In experiments on Co2N (Pnnm), the volume is 9.52 Å³/atom (diffraction). According to LDA, dicobalt nitride (Pnnm, no. 58) has a cell volume per atom of 8.6 Å3/atom.

At the PBEsol+D3(BJ) level, BiF5Pb (C2/c, no. 15) (remark: doubtful: it includes the strain energy of another functional's geometry) shows an E_form of -2.28 eV atom⁻¹.

At the vdW-DF-cx level, Cu2ZnSiS2Te2 (C2) (-1.5% biaxial strain in the (001) plane) shows a ΔE vs. the undeformed cell of 3.100 meV/atom and a ⟨σ∥⟩ (tension positive) of -1.460 GPa.

According to LDA (VWN), Ba2Pb3S6Sn (C2, no. 5) has a calculated E_gap of 1.16 eV.

According to Hartree-Fock, Cl6CsInK2 (R-3, no. 148) has a bulk elastic modulus of 13 GPa.

At the r²SCAN level, CIrSr2Zn (P4/mmm, no. 123) shows an E_form of -0.26 eV atom⁻¹.

At the WC level, CdMgP4Si2 (I-4, no. 82) shows a calculated E_gap of 1.38 eV.

At the PBEsol+SOC level, DyNi2O6 (P-31m, no. 162) shows a net spin moment of 0.65 μ_B/atom.

At the r²SCAN level, B4Ni (R-3m, no. 166) shows an E_form of -0.03 eV atom⁻¹.

At the HSE level, AsCdNa (P-6m2, no. 187) shows a calculated E_gap of 0.00 eV.

At the PET-OMAD-S (machine-learned potential) level, Au2Ga2ScSr (P-3m1, no. 164) (remark: without LO-TO splitting) shows a highest Γ-point phonon frequency of 213 cm-1.

At the r²SCAN level, ordered Sn0.5Ge0.5 (R-3m, no. 166) (under 1 GPa) shows an electronic DOS in a window of about ±0.2 eV centered on the Fermi energy of 0.134 states/eV per atom.

At the LDA level, ZnHg3S4 (R3m) shows a calculated E_gap of 0.00 eV.

At the r2SCAN+rVV10 level, MgCdZn2O4 (Pmm2) shows an E_form of -1.83 eV atom⁻¹.

At the GGA-PBEsol level, AGGS (I-4, no. 82) shows an E_form of -0.46 eV atom⁻¹.

At the r²SCAN level, Al2MgO6Zn2 (R3m, no. 160) shows an effective mass of electrons of 0.33 m₀.